Simulation summary

- GaNTh3 (space group Pm-3m): r²SCAN cell volume per atom 24.1 Å3/atom
- ordered K0.5Na0.5Cl (space group R-3m): r2SCAN+rVV10 cell volume per atom 25.7 Å3/atom
- γ-germanium telluride (space group Pnma): HSEsol cell volume per atom 26.1 Å3/atom [experiment: GeTe (Fm-3m): volume = 26.81 Å³/atom (diffraction)]
- BaN4SrZr2 (space group R-3m): r²SCAN cell volume per atom 15.2 Å3/atom
- AuMnTe2 (space group I-42d): r²SCAN cell volume per atom 30.2 Å3/atom
- AlLiPdTi (space group F-43m): r2SCAN+rVV10 cell volume per atom 14.2 Å3/atom
- Ba2CuO6Te (space group I4/mmm): r2SCAN+rVV10 cell volume per atom 13.4 Å3/atom [experiment: Ba2CuO6Te (I4/m): volume = 13.50 Å³/atom (diffraction)]
- Bi2HfO4Se (space group Pc): r2SCAN+rVV10 cell volume per atom 17.4 Å3/atom
- GaMnN2 (space group Pna21): r²SCAN cell volume per atom 11.5 Å3/atom
- AgCuMnO4 (space group P2/m): r2SCAN+U cell volume per atom 13.0 Å3/atom
- LuRbSn (space group P4/nmm): r²SCAN cell volume per atom 39.5 Å3/atom
- P2Ru3Y (space group P6/mmm): r²SCAN cell volume per atom 15.5 Å3/atom
- CuSO4·H2O (space group P-1): GGA-PBE cell volume per atom 10.5 Å3/atom [experiment: volume = 9.69 Å³/atom (100 K, diffraction)]
- Ag4GdLi5 (space group C2/m): r²SCAN cell volume per atom 18.1 Å3/atom
- ordered CrI1.5Cl1.5 (space group P1): r2SCAN+rVV10 cell volume per atom 28.9 Å3/atom
- dicobalt phosphide (space group Pnma): GGA-PBE cell volume per atom 10.6 Å3/atom [experiment: volume = 10.92 Å³/atom (diffraction)]
- Zn2AlSi2N5 (space group C2221): GGA-PBE cell volume per atom 10.5 Å3/atom
- KLaSe4 (space group P4/nbm): GGA-PBE cell volume per atom 29.7 Å3/atom
- CGaHf3 (space group Pm-3m): GGA-PBE cell volume per atom 17.6 Å3/atom
- MnO6ReSr2 (space group I4/mmm): r²SCAN cell volume per atom 12.2 Å3/atom
- MgNi2Si2Ti (space group P21/m): r²SCAN cell volume per atom 13.4 Å3/atom
- H30Si14C6O25 (space group R-3): r2SCAN+rVV10 cell volume per atom 15.0 Å3/atom
- scandium bromide (space group R-3): r2SCAN+rVV10 cell volume per atom 29.9 Å3/atom
- CaCr2P2Sr (space group P4mm): r²SCAN cell volume per atom 20.6 Å3/atom
- Cs4SrV2O8 (space group R-3m): GGA-PBE cell volume per atom 24.7 Å3/atom
- FeO6TaZn2 (space group R3): r²SCAN cell volume per atom 10.7 Å3/atom
- CrMoP2 (space group P63/mmc): r²SCAN cell volume per atom 14.3 Å3/atom
- Fe4O11Sr4 (space group Pmmm): r²SCAN cell volume per atom 12.0 Å3/atom [experiment: Fe4O11Sr4 (Cmmm): volume = 12.17 Å³/atom (diffraction)]
- B5OScTi3 (space group Cmcm): r²SCAN cell volume per atom 9.4 Å3/atom
- CoMnNiO4 (space group Imma): r2SCAN+U cell volume per atom 10.2 Å3/atom
- Fe2GeRb4S8Zn (space group P2): r²SCAN cell volume per atom 27.9 Å3/atom
- BO3Sb (space group P21/c): r²SCAN cell volume per atom 14.4 Å3/atom